We ran r2SCAN on BiMg$_2$O$_6$P(101) surface (No. 62) and found that its surface energy γ is 1.06 J m-2.

We ran r2SCAN on BMoNb(001) surface (No. 63) and found that its surface energy γ is 3.47 J m-2.

We ran r2SCAN+rVV10 on orthorhombic perovskite strontium hafnium oxide (No. 62) and found that its average volume per atom is 13.5 Å^3/atom.

When the (013) surface of NiRh2 (Immm) is calculated with r2SCAN, the vacuum work function is 5.00 eV.

We ran r2SCAN+rVV10 on HfKTe$_2$ (No. 166) (without spin polarization) and found that its formation enthalpy is -1.05 eV atom⁻¹.

When hexagonal EuYSi4N7 (P63mc) is calculated with r2SCAN, the TDDFT absorption depth at 30.4 nm is 20.6 nm, the TDDFT absorption depth at 58.4 nm is 8.4 nm, the 30.4 nm reflectivity calculated with time-dependent DFT is 1.65 % and the 58.4 nm reflectivity calculated with time-dependent DFT is 13.3 %.

We ran HSE06 on Cu$_3$ErS$_3$ (No. 148) and found that its birefringence Δn (λ = 193 nm, HSE06 bands) is 0.030 and its HSE06 refractive index at 193 nm is 2.17.

We ran r2SCAN on MoRu$_7$ (No. 187) and found that its bulk modulus K is 329 GPa.

When NbS$_4$Se$_2$Ta$_2$ (No. 8) is calculated with G₀W₀@r2SCAN, the G0W0 band narrowing at the Fermi level (r2SCAN starting point) is -5 %, the occupied quasiparticle bandwidth from one-shot GW on r2SCAN is 6.37 eV and the quasiparticle renormalization factor Z at E$_F$ from G₀W₀ on top of r²SCAN is 0.655.

We ran r2SCAN on CaO$_6$V$_4$ (No. 63) and found that its maximum local moment m$_{max}$ is 1.71 μ_B, its net magnetization is 0.00 T and its min(E$_{non}$-FM) − E$_{FM}$ is -180 meV per magnetic atom.

When In$_4$PtSr (No. 63) is calculated with r2SCAN+rVV10, the magnetic moment per atom is 0.00 μB per atom.

We ran HSE06+D3 on InSiTe$_3$ (No. 148) and found that its magnetic moment per atom is 0.00 μB per atom.

We ran r2SCAN on FeGe$_3$Mn$_2$ (No. 65) and found that its magnetic moment per atom is 1.03 μB per atom.

We ran r2SCAN with independent particles and PBE0's gap, at 589 nm on yttrium hafnate pyrochlore (gap: own, wavelength: 589, thickness: 500) and found that its real part of the refractive index at 589 nm (provided the direct gap exceeds the photon energy) is 1.965 and its birefringence at 589 nm (if below the direct band gap) is 0.000.

When the (101) surface of Ce2Ni3ZnSi4 (P-4m2) is calculated with r2SCAN, the surface energy γ is 1.64 J m-2.

We ran r2SCAN on Ba2CdGe2O7 (P-421m) and found that its maximum directional lattice thermal conductivity at 300 K from the Boltzmann transport equation with r2SCAN is 1.39 W/m·K.

We ran HSE06 on AgAsIn$_2$S$_2$ (No. 9) and found that its theoretical E$_g$ is 0.91 eV.

We ran HSEsol on zinc-blende GaAs (F-43m) (remark: without LO-TO splitting) and found that its maximum zone-center phonon frequency (no LO-TO splitting) is 275 1/cm. Experiment gives GaAs (F-43m) a highest zone-centre phonon of 269.1 cm⁻¹ (polycrystal, 295 K, micro-Raman).

When In$_6$MoO$_{12}$ (No. 148) is calculated with r2SCAN's bands fitted to HSE06's (with spin-orbit coupling), the electronic band gap used (HSE06 hybrid functional, spin-orbit effects included) is 3.74 eV.

When rhombohedral Nd2CoOs3 (R-3m) is calculated with r2SCAN (remark: 4f moments left out), the maximum local moment m$_{max}$ is 1.57 μ_B, the net magnetization is 0.13 T, the Fermi-level spin polarization magnitude is 30 % and the min(E$_{non}$-FM) − E$_{FM}$ is 7 meV per magnetic atom.

When Ba3TaO6 (C2/m) is calculated with r2SCAN (remark: the magnetic order is undecided), the maximum local moment m$_{max}$ is 0.25 μ_B, the net magnetization is 0.07 T, the Fermi-level spin polarization magnitude is 100 % and the min(E$_{non}$-FM) − E$_{FM}$ is 1 meV per magnetic atom.

We ran strained cells' stresses (r2SCAN+rVV10) on Bi$_2$Sr$_2$Te$_5$ (No. 164) and found that its input longitudinal modulus for the AMSET calculation is 59 GPa.

When A15 trivanadium silicide(110) surface (No. 223) is calculated with r2SCAN, the surface energy γ is 2.65 J m-2.

We ran r2SCAN on the (001) surface of Pd4AuB (C2/m) and found that its surface energy γ is 1.49 J m-2.

When double perovskite Ca$_2$InO$_6$Ta(111) surface is calculated with r2SCAN, the surface energy γ is 1.39 J m-2.

We ran r2SCAN+rVV10 on CdMg$_2$S$_4$Zn (No. 121) and found that its phononic thermal conductivity κ$_{ph}$ parallel to the crystallographic a axis at 300 K from the BTE at the r2SCAN level is 10.60 W/m·K, its κ$_{ph}$(300 K) parallel to b from the Peierls–Boltzmann equation at the r²SCAN level is 10.60 W/m·K, its c-axis κ$_{lat}$ at 300 K from first-principles Boltzmann transport (r²SCAN) is 7.90 W/m·K, its Λ at κ$_{cum}$/κ$_L$ = 0.5 (r2SCAN phonon BTE, 300 K) is 135.6 nm, its Tr(κ$_L$)/3 of the isotopically pure material at 300 K (BTE, r2SCAN functional) is 9.97 W/m·K and its r2SCAN BTE 4ph share of heat-carrying phonon scattering at T = 300 K is 10.6 %.

When AgCd$_2$GaS$_2$Se$_2$ (No. 8) is calculated with HSE06, the theoretical E$_g$ is 0.98 eV.

We ran r2SCAN+rVV10 on orthorhombic tellurium(VI) fluoride(101) surface and found that its surface energy γ is 0.12 J m-2.

When spinel ZnIn2O4 (Fd-3m) is calculated with strained cells' levels (r2SCAN, without spin-orbit coupling), the electron DP constant is 5.1 eV.

We ran r2SCAN+rVV10 on Y5Ge2Bi2 (Cmce) and found that its bulk modulus K is 65 GPa.

When Os$_3$Sc$_2$Ta(021) surface (No. 65) is calculated with r2SCAN, the surface energy γ is 2.85 J m-2.

When Ga$_4$GeSb$_2$Te (No. 121) (temperature: 300, grain: 1) is calculated with HSE06, the BTE-calculated κ$_{latt}$ in the direction of easiest heat flow at 300 K (DFT-HSE06) is 13.46 W/m·K, the HSE06-BTE average κ$_{lat}$ at 300 K with no isotope scattering is 13.26 W/m·K, the 4-phonon scattering normalised by total scattering for heat-transporting modes at 300 K (phonon Boltzmann equation, HSE06 hybrid DFT) is 10.6 %, the MFP below which phonons contribute 50% of κ$_{lat}$ at 300 K (HSE06, BTE) is 125.9 nm, the κ$_L$ along a at 300 K (HSE06, BTE) is 13.46 W/m·K and the HSE06-BTE κ$_l$ ∥ b at 300 K is 13.46 W/m·K.